Simulation summary

r²SCAN gives NiAu in R-3m (remark: doubtful) a net magnetization of 0.29 μB/atom. SCAN predicts that MgPbSe2 in I-42d has a directionally averaged hole effective mass (harmonic mean) of 0.708 m_0. PBEsol gives Sr4Au3Sb in I4/mmm a minimum optical phonon frequency ω_min at the Γ point (imaginary modes negative) of 36.01 1/cm. PBEsol gives AlAgMo2O8 in P-3m1 (on the lattice of ScAgMo2O8) (remark: doubtful) a directionally averaged hole effective mass (harmonic mean) of 6.556 m_0. EAM (force field) predicts that Zr2TaCu3 in P4/mmm has a minimum optical phonon frequency ω_min at the Γ point (imaginary modes negative) of 86.48 1/cm. WC predicts that NaHgS in C2/m has a formation enthalpy of -0.60 eV per atom. r²SCAN predicts that VMnFeGa in F-43m (remark: doubtful) has a formation enthalpy of -0.21 eV per atom. LDA predicts that Mg2ZrTaN4 in P2/m has an electronic density of states near the Fermi level (within about 0.4 eV) of 0.208 states/eV per atom. CHGNet 0.3.0 (machine-learned potential) predicts that cubic SrVO3 in Pm-3m (+0.5% uniaxial strain along [110]) has a strain-induced change in total energy of 0.108 meV per atom and a uniaxial stress (tension positive) of 0.650 GPa. When NpTe (Fm-3m) is measured, a = 6.198 Å (300 K). PBEsol predicts that neptunium monotelluride in Fm-3m has a length of lattice vector a of 6.103 Å, a crystallographic density Dx of 10.66 g/cm^3 and an average nearest-neighbor distance of 3.051 Å. PBEsol predicts that Zn2LiGaSe4 in Amm2 has an E_onset (α = 10 μm⁻¹) of 2.297 eV, a R at 589 nm of 26.77 %, a n at 589 nm of 3.112, an imaginary refractive index (589 nm) of 0.300, a n at 193 nm of 2.207 and an imaginary refractive index (193 nm) of 1.977. MACE-MPA-0 (machine-learned potential) gives CoRu2Pd in P4/mmm a modulus of rigidity (Hill average) of 123.5 GPa, a Young's modulus (Voigt–Reuss–Hill average) of 319.6 GPa, a C11 of 442.8 GPa, a C12 of 142.3 GPa, a C13 of 201.3 GPa and a C33 of 351.3 GPa. HSE06 gives KNaBeGeBr6 in R3 a mean atomic volume of 34.7 Å³/atom. r²SCAN gives Ni3Tl2Se2 in R-3m a formation enthalpy of -0.24 eV per atom. r2SCAN+SOC gives wurtzite zinc polonide (+1% biaxial strain in the (0001) plane) a strain-induced change in total energy of 1.569 meV per atom and an average in-plane stress (tensile positive) of 0.764 GPa. r²SCAN predicts that Hg3Sn3S2Te4 in P4mm has an electronic density of states near the Fermi level (within about 0.4 eV) of 0.302 states/eV per atom.